DFT-PBEsol run on orthorhombic Nb2MoO8 (Cmm2, no. 35), -1.2% [010] uniaxial strain finished: energy relative to the unstrained cell = 1.837 meV/atom, uniaxial stress, positive in tension = -3.406 GPa
DFT-PBEsol run on monoclinic Fr3CuAg2P2 (C2/m, no. 12) finished: hole mass (harmonic mean over directions) = 0.832 m_e, shear modulus (Hill average) = 7.91 GPa, Young's modulus (Hill average) = 21.33 GPa, Poisson's ratio (Hill average) = 0.349, longitudinal speed of sound in a polycrystal = 2.230 km/s
PET-OMat-S (machine-learned potential) run on hcp rubidium finished: volume = 91.2 Å³ per atom [lab value: Rb (Im-3m): volume = 88.70 Å³/atom (90 K, diffraction)]
r2SCAN+D3(BJ) run on trigonal Mg2TeCl2 (P-3m1, no. 164) finished: volume = 23.8 Å³ per atom
PET-OMat-S (machine-learned potential) run on monoclinic Au5Ni4 (C2/m, no. 12) finished: formation energy = 0.09 eV per atom
DFT-PBEsol run on cubic LiZrIrSn (F-43m, no. 216) finished: volume = 16.5 Å³ per atom
DFT-HSE06 run on tetragonal Ta8Ru3Zn (P4/mmm, no. 123) finished: volume = 16.5 Å³ per atom
r2SCAN+SOC run on trigonal In5AlP4Sb2 (P3m1, no. 156) finished: volume = 27.7 Å³ per atom
DFT-PBEsol run on monoclinic aluminum antimonide (Cm, no. 8) finished: volume = 24.3 Å³ per atom [lab value: AlSb (F-43m): volume = 28.86 Å³/atom (diffraction)]
HSE06+D3 run on C6H8B2Te4 (P-1), at 0.5 GPa finished: longest distance from Te to its first shell of neighbours = 1.667 Å, change in volume = -7.416 %
TASK run on RuO4 (C2/c) finished: median energy of the optical transitions = 4.815 eV
PBEsol+DMFT run on cubic RhPt3 (Pm-3m, no. 221), under biaxial strain of +1.2% in the (001) plane finished: largest lasting moment of a d shell in the paramagnet = 0.264 μB, largest instantaneous moment of a d shell = 1.303 μB, mass enhancement of the quasiparticles = 1.111
PBEsol0 run on thortveitite-type magnesium pyroarsenate, -1% [010] uniaxial strain finished: calculated band gap = 6.07 eV
MACE-MPA-0 (machine-learned potential) run on orthorhombic BaSr3O3 (Imm2, no. 44), under biaxial strain of -0.5% in the (001) plane finished: volume = 28.9 Å³ per atom
DFT-HSE06 run on tetragonal AgIn2AsS2 (I-4m2, no. 119) finished: mean electron effective mass = 0.10 electron masses
mBEEF run on monoclinic C4O6 (P2_1/c, no. 14) finished: onset of strong absorption (10 per μm) = 4.283 eV, reflectance at 589 nm = 7.281 %, refractive index at 589 nm = 1.739, extinction coefficient at 589 nm = 0.000, refractive index at 193 nm = 1.332, extinction coefficient at 193 nm = 0.042
DFT-PBEsol run on tetragonal Sr2NiSO6 (I4/m, no. 87) finished: net magnetic moment = 0.20 μB per atom
DFT-PBEsol run on tetragonal CdGa2SnAs4 (I-42m, no. 121) finished: shear modulus (Hill average) = 31.07 GPa, Young's modulus (Hill average) = 79.89 GPa, elastic constant C11 = 89.75 GPa, elastic constant C12 = 48.21 GPa, elastic constant C13 = 48.26 GPa, elastic constant C33 = 90.70 GPa
revTPSS run on monoclinic Cd3Hg2Se2Te3 (Cm, no. 8) (remark: doubtful: it includes the strain energy of another functional's geometry) finished: formation energy = -0.30 eV per atom
DFT-PBEsol run on orthorhombic CaSr2PdO5 (Immm, no. 71) finished: formation energy = -2.06 eV per atom
DFT-HSE06 run on tetragonal calcium peroxide (I4/mmm, no. 139), P = 4 GPa finished: calculated smallest direct gap = 4.921 eV
M06-SX run on monoclinic In3BP2Sb2 (Cm, no. 8) finished: calculated band gap = 0.00 eV
DFT-r2SCAN run on trigonal Ba6NiAu (P-31c, no. 163), +1.5% shear deformation between [1-100] and [0001] finished: density of states within about 0.4 eV of the Fermi level = 0.911 states/eV per atom, energy relative to the unstrained cell = 0.235 meV/atom, shear stress = 0.099 GPa
PET-MAD-S 1.6 (machine-learned potential) run on orthorhombic Cs3H2F (Cmcm, no. 63) finished: volume = 30.1 Å³ per atom